Calculated properties

Ta<sub>5</sub>Si<sub>3</sub> (Fmmm, #69); HISS; DOS within ~0.4 eV of E<sub>F</sub> 0.270 states/eV per atom
TeSe<sub>2</sub> (C2/m, #12), free-standing 2D crystal, 3-layer slab; r2SCAN+rVV10; electron affinity χ 4.14 eV
Pt<sub>13</sub>Ni<sub>3</sub> (Amm2, #38), V<sub>Pt</sub><sup>0</sup> (site 6 of 7), 32-atom supercell, Ni-rich conditions; GGA-PBEsol; ΔE<sub>f</sub> 1.39 eV
Sc<sub>2</sub>ZrPd<sub>3</sub> (P4/mmm, #123), V<sub>Pd</sub><sup>0</sup> (8-fold site), supercell size: 24 atoms; r²SCAN; DOS within ~0.4 eV of E<sub>F</sub> 0.905 states/eV per atom
CaZrTi<sub>2</sub>O<sub>7</sub> (C2, #5), P<sub>O</sub> (site 3 of 4), 1-in-21 replacement; HSE; substitution energy E<sub>sub</sub> 6.15 eV
Mn<sub>3</sub>Ga<sub>2</sub>Al (Cmmm, #65), V<sub>Mn</sub><sup>0</sup> (next to 4 Al, 4 Ga and 4 Mn), supercell size: 36 atoms; PBEsol+DMFT; max. long-lived d moment (PM state) 2.909 Bohr magnetons; largest instantaneous d-shell magnetic moment 3.209 Bohr magnetons
CuNiP (F-43m, #216), Au<sub>Ni</sub>, 1-in-8 replacement; optB88-vdW; DOS within ~0.4 eV of E<sub>F</sub> 0.579 states/eV per atom
SrTa<sub>4</sub>O<sub>11</sub> (P6<sub>3</sub>22, #182), Mg<sub>Ta</sub> (site 2 of 2), 1-in-8 replacement; optB88-vdW; calculated widest gap in the density of states around E<sub>F</sub> 3.223 eV; calculated highest occupied to lowest unoccupied eigenvalue gap 0.000 eV
InTe (Fm-3m); HISS; DOS within ~0.4 eV of E<sub>F</sub> 0.379 states/eV per atom
U<sub>2</sub>Ru<sub>2</sub>Sn (P4/mbm, #127); r²SCAN; calculated band gap 0.00 eV
Ti3Sn (Pm-3m), Zn substituting for Sn, 1 in 8; HSE; DOS within ~0.4 eV of E<sub>F</sub> 0.908 states/eV per atom
Ta<sub>5</sub>Mo<sub>2</sub> (I4/mmm, #139); PET-OMAD-S (machine-learned potential); cell volume per atom 16.9 Å^3/atom
ScTeI (P3m1, #156); HSE06+D3(BJ); calculated widest gap in the density of states around E<sub>F</sub> 2.108 eV; calculated highest occupied to lowest unoccupied eigenvalue gap 2.108 eV
Ca<sub>2</sub>GeO<sub>4</sub> (Fddd, #70); LDA; cell volume per atom 13.4 Å^3/atom [expt.: Ca2GeO4 (Pnma): volume 14.46 Å³/atom (295 K, diffraction)]
La3Rh2 (R-3); mBEEF; DOS within ~0.4 eV of E<sub>F</sub> 0.801 states/eV per atom
Fe<sub>2</sub>CoNi<sub>4</sub>(110) slab (I4/mmm, #139), 7.0-Å-thick slab; r²SCAN; magnetic moment per atom 1.55 μB/atom
CoSn2 (I4/mcm), Ti substituting for Sn, 1 in 16; GGA-PBEsol; DOS within ~0.4 eV of E<sub>F</sub> 0.578 states/eV per atom
Ti3VC2N2 (Cm); r²SCAN; DOS within ~0.2 eV of E<sub>F</sub> 0.416 states/eV per atom
PdNi<sub>2</sub>Al<sub>3</sub>(110) slab (P4/mmm, #123), 8.2-Å-thick slab; PET-OMat-S (machine-learned potential); E<sub>surf</sub> 1.40 J m⁻²
4H-Ag(11-20) slab (P6<sub>3</sub>/mmc, #194), 5.7-Å-thick slab; r²SCAN; vacuum work function 4.08 eV [expt.: Ag (Fm-3m): work function 4.31 eV (zero-temperature intercept of linear fit in T)]
Nb (P6<sub>3</sub>/mmc, #194), Ta<sub>Nb</sub> (16-fold site), 1-in-36 replacement; r²SCAN; DOS within ~0.4 eV of E<sub>F</sub> 0.799 states/eV per atom
ScHfZn<sub>2</sub>(110) slab (Fm-3m, #225), 6.9-Å-thick slab; r²SCAN; DOS within ~0.2 eV of E<sub>F</sub> 0.919 states/eV per atom
dolomite-type BaB<sub>2</sub>SnO<sub>6</sub>, Pb<sub>Sn</sub>, 1-in-4 replacement; AM05; calculated widest gap in the density of states around E<sub>F</sub> 2.685 eV; calculated highest occupied to lowest unoccupied eigenvalue gap 2.685 eV
Sr2Cu2SiGe3 (Pm); HSE (remark: doubtful: it includes the strain energy of another functional's geometry); SrCuSi<sub>2</sub>–SrCuGe<sub>2</sub> mixing energy (Cmcm endmembers as reference) -1.140 meV per atom
HfTi<sub>2</sub>TaN<sub>4</sub> (Pmm2, #25), Ti<sub>Ta</sub><sup>0</sup>, relative to the pure elements, supercell of 32 atoms; MS2 (remark: doubtful: it includes the strain energy of another functional's geometry); ΔE<sub>f</sub> -1.09 eV
LiTiPtGa (P4/nmm, #129); HSE; calculated band gap 0.00 eV
La<sub>6</sub>RhCo<sub>2</sub>(10-10) slab (P-31m, #162), 12.1-Å-thick slab; r2SCAN+rVV10; vacuum work function 2.83 eV
Ga<sub>6</sub>AlP<sub>5</sub>As<sub>2</sub> (P1, #1), Zn<sub>Ga</sub> (site 5 of 6), 1-in-12 replacement; HSE; calculated widest gap in the density of states around E<sub>F</sub> 1.983 eV; calculated highest occupied to lowest unoccupied eigenvalue gap 0.000 eV
KBS<sub>2</sub>(10-11) slab (R-3c, #167), 10.7-Å-thick slab; HSE; calculated direct gap E<sub>g</sub>,dir 3.527 eV
Hf2CoAu (P21/m), (001) surface, 12.2 Å film; LDA; calculated band gap 0.00 eV
TaNbP<sub>2</sub> (C2, #5), V<sub>Ta</sub><sup>0</sup> (site 2 of 2), relative to the pure elements, supercell of 36 atoms; r2SCAN+D3(BJ)-ATM (remark: doubtful); ΔE<sub>f</sub> 4.75 eV
CaZnAs (C2/m), (110) surface, 11.6 Å film; HISS; calculated band gap 0.60 eV